Computed values

* orthorhombic tellurium(IV) oxide in Fdd2, no. 43: DD-r2SCANH+SOC calculated minimum direct band gap 5.869 eV; vs expt.: TeO2 (alpha-TeO2 (paratellurite), P41212): smallest direct gap 3.79 eV (powder, diffuse reflectance spectroscopy)
* trigonal GaSiO₃ in P-31m, no. 162, +0.75% shear strain between [0001] and [11-20]: DFT-r2SCAN lowest ω_opt(Γ) (< 0 if imaginary) 189.8 cm-1, mean clamped-ion dielectric constant 3.303, static refractive index n(0) averaged over directions 1.817
* tetragonal Mg₅PdAl in P4/mmm, no. 123, on the lattice of Mg5PdIn: DFT-PBEsol density of states N(E) averaged over approximately EF ± 0.2 eV 0.346 states/eV per atom
* monoclinic Y₆Sb₃Te₂Se in C2/m, no. 12: r2SCAN+SOC cell volume per atom 29 Å³/atom
* WTiAl10 in P312: SG4 enthalpy of formation -0.2 eV atom⁻¹
* monoclinic Zr₂Fe₂Al in C2/m, no. 12: WC cell volume per atom 16 Å³/atom
* Cu2HgBrCl2I in P1: DFT-r2SCAN cell volume per atom 27 Å³/atom
* BaSrCdAs2 in Cmc21, -2% biaxial strain in the (001) plane: DFT-PBEsol (remark: without LO-TO splitting) maximum zone-center phonon frequency (no LO-TO splitting) 190 cm-1